Within DFT (r2SCAN), Fe6ZnInH2 [Fm-3m] is found to have a maximum local moment m_max of 2.44 μ_B, a μ_0M_s of 1.63 T, an unsigned degree of spin polarisation at E_F of 12 % and a lowest energy among non-FM spin configurations, referenced to FM of 155 meV per magnetic atom. TlFeF₄ [No. 127] was studied in r²SCAN+U+rVV10, where its volume equals 15 Å3/atom. Within DFT (r2SCAN), Cs10Cu9Br6Cl14 [Immm] (remark: the magnetic order is undecided) is found to have a net magnetic moment μ of 0.0 Bohr magnetons per atom. Within PBE0, TlF [No. 57] is found to have a net magnetic moment μ of 0.0 Bohr magnetons per atom. Within DFT (r2SCAN), CeTh [No. 129] (spin-unpolarized) is found to have a volume of 29 Å3/atom. ThIr₂As₂ [No. 129] was studied in DFT (r2SCAN), where its ρ equals 13.76 g cm⁻³, its E_hull (compound itself excluded from the hull) equals 34 meV/atom, its cohesive energy E_c equals 6.05 eV/atom and its electronic DOS g(E_F) equals 0.29 per eV per atom. YBO₂Se [No. 36] was studied in hybrid DFT (HSE06), where its calculated direct gap E_g^dir equals 3.84 eV. As measured, Ca3Co2O6 (R-3c) has a band gap of 1.55 eV (film, 100 nm, optical absorption). Ca₃Co₂O₆ [No. 43] (spin-unpolarized) was studied in r²SCAN+U, where its calculated direct gap E_g^dir equals 2.38 eV. As measured, KMgF3 (Pm-3m) has a density of 3.15 g/cm³ (perovskite). perovskite KMgF₃ was studied in DFT (r2SCAN), where its ρ equals 3.17 g cm⁻³, its E_hull (compound itself excluded from the hull) equals -32 meV/atom and its cohesive energy E_c equals 4.62 eV/atom. In the lab, AsI3 (R-3) shows a highest zone-centre phonon of 216 cm⁻¹ (solid-state vibrational spectra). Within r²SCAN+D4, rhombohedral AsI3 [R-3] (remark: without LO-TO splitting) is found to have a top zone-centre optical mode of 206 cm-1. ErOsSi [No. 62] was studied in DFT-PBE (remark: 4f moments left out), where its net magnetic moment μ equals 0.0 Bohr magnetons per atom. half-Heusler GdNiBi was studied in DFT-PBE, where its ρ equals 10.10 g cm⁻³, its E_hull (compound itself excluded from the hull) equals -51 meV/atom and its cohesive energy E_c equals 4.34 eV/atom.